DFT results

HSE06+D3(BJ) run on 3R-TaS2 [R3m] finished: theoretical electronic band gap = 0.0 eV
SevenNet-l3i5 (machine-learned potential) run on K2HfTaO6 [Fm-3m] finished: frequency of the lowest Γ-point optical mode (negative values denote imaginary frequencies) = 133.0 1/cm
r2SCAN+rVV10 run on Co4Sb3AsS4 [P1] finished: effective mass of electrons = 2.41 m_e
optB88-vdW run on Sn2AsPS6 [R3] finished: bulk modulus = 26 GPa
PBEsol run on Cs2PbMnBr6 [P-3m1] (remark: without LO-TO splitting) finished: highest optical phonon frequency at Γ = 179 1/cm
mBEEF run on Be2CdZn2S5 [R3m], at 16 GPa finished: theoretical direct gap E_g,dir = 3.077 eV
SevenNet-0 (machine-learned potential) run on Co4AgRuAl4 [P2/m] finished: bulk modulus = 160 GPa
SevenNet-l3i5 (machine-learned potential) run on CoMo3 [Immm] finished: bulk modulus = 241 GPa
PBEsol+SOC run on MgLu3O [R-3m], on the lattice of MgGd3O finished: DOS near E_F (about ±0.4 eV) = 0.763 states/eV per atom
rVV10 run on LuSbI6 [C2], -1% biaxial strain in the (001) plane finished: energy relative to the unstrained structure = 0.886 meV atom⁻¹, average in-plane normal stress (+ tensile, − compressive) = -0.352 GPa
DD-RSH-CAM run on CaMg2N2 [P-3m1], -0.75% uniaxial strain along [0001] finished: theoretical electronic band gap = 3.6 eV; vs experimental value: unstrained CaMg2N2 (P-3m1): band gap = 3.25 eV (powder, optical reflectance)
PBEsol run on MoNb2Al9 [Fmmm] finished: DOS near E_F (about ±0.4 eV) = 0.333 states/eV per atom, Voigt–Reuss–Hill shear modulus = 98.99 GPa, Hill Young's modulus E_H = 239.6 GPa, isotropic Poisson ratio (VRH) = 0.210, v_L (polycrystal) = 7.556 km s⁻¹, S-wave velocity of the polycrystalline material = 4.577 km s⁻¹
rVV10 run on SnMoS4 [Pm] finished: heat of formation = -0.4 eV per atom
PET-OMat-S (machine-learned potential) run on hexagonal PdTe, +0.5% biaxial strain in the (0001) plane finished: energy relative to the unstrained structure = 0.533 meV atom⁻¹, average in-plane normal stress (+ tensile, − compressive) = 0.756 GPa
LDA run on V3Se2 [I4/mmm] finished: heat of formation = -0.6 eV per atom
HSE06 run on Hf3Cu [P4/mmm], on the lattice of Hf3Pd finished: DOS near E_F (about ±0.2 eV) = 0.677 states/eV per atom, ⟨v_F⟩ = 3.054 10⁵ m/s